1. CaF2-type NiSi2: DFT (PBEsol) DOS within ~0.2 eV of EF 0.293 states/eV per atom, Fermi velocity averaged over the Fermi surface 6.607 10⁵ m/s, direction-averaged Drude plasma frequency 5.545 eV, ρ × λ (directional average) 12.84 10⁻¹⁶ Ω m² [expt.: plasma energy = 4.6 eV]
2. Zr3CN2 (I4/mmm, tetragonal): DFT (r2SCAN) DOS within ~0.2 eV of EF 0.261 states/eV per atom, arithmetic mean of the Voigt and Reuss shear moduli 175.5 GPa, aggregate Young's modulus Y (VRH) 427.3 GPa, elastic tensor component C11 481.6 GPa, elastic tensor component C12 167.3 GPa, elastic tensor component C13 115.0 GPa
3. L12 TiPd3 (Pm-3m, cubic), on the lattice of TiZn3: DFT (r2SCAN) (remark: doubtful) DOS within ~0.2 eV of EF 0.310 states/eV per atom
4. tetragonal CsO2, +3% biaxial strain in the (110) plane: r2SCAN+SOC DOS within ~0.2 eV of EF 2.269 states/eV per atom, Fermi velocity averaged over the Fermi surface 0.803 10⁵ m/s
5. MoGe (P-6m2, hexagonal): DFT (LDA) DOS within ~0.2 eV of EF 0.370 states/eV per atom, Fermi velocity averaged over the Fermi surface 4.331 10⁵ m/s
6. LuNi2 Laves phase (Fd-3m, cubic): DFT (PBEsol) DOS within ~0.2 eV of EF 0.622 states/eV per atom, arithmetic mean of the Voigt and Reuss shear moduli 62.65 GPa, aggregate Young's modulus Y (VRH) 164.6 GPa, elastic tensor component C11 209.0 GPa, elastic tensor component C12 115.8 GPa, elastic tensor component C44 76.38 GPa
7. hexagonal OsB2: revPBE DOS within ~0.2 eV of EF 0.328 states/eV per atom
8. Nb2AlC MAX phase (P63/mmc), +3.6% uniaxial strain along [0001], other dimensions held: DFT (PBEsol) DOS within ~0.2 eV of EF 0.413 states/eV per atom, ΔE vs. the undeformed cell 16.66 meV atom⁻¹, applied uniaxial stress (σ > 0 for tension) 10.05 GPa
9. Ni2Al3 (P-3m1, trigonal), on the lattice of Pt2Al3: DFT (LDA) DOS within ~0.2 eV of EF 0.287 states/eV per atom
10. TaCo2Al (P4/mmm, tetragonal), on the lattice of TaRu2Al: DFT (PBEsol) DOS within ~0.2 eV of EF 0.577 states/eV per atom, Fermi velocity averaged over the Fermi surface 2.718 10⁵ m/s, degree of spin polarisation around EF 36.55 %, maximum local spin moment 1.020 μ_B, direction-averaged Drude plasma frequency 3.508 eV, basal-plane Drude plasma energy ħω_p 3.565 eV [expt.: unstrained TaCo2Al (Fm-3m): ordered moment = 0.75 μB (for Co)]
11. MoB (P-6m2, hexagonal): DFT (LDA) DOS within ~0.2 eV of EF 0.891 states/eV per atom, Fermi velocity averaged over the Fermi surface 4.304 10⁵ m/s
12. hcp Re (P6_3/mmc, hexagonal), +3% biaxial strain in the (10-10) plane, other dimensions held: DFT (PBEsol) DOS within ~0.2 eV of EF 0.837 states/eV per atom, direction-averaged Drude plasma frequency 7.295 eV, ρ × λ (directional average) 6.206 10⁻¹⁶ Ω m², ΔE vs. the undeformed cell 68.44 meV atom⁻¹, mean in-plane stress σ∥ (positive = tensile) 23.43 GPa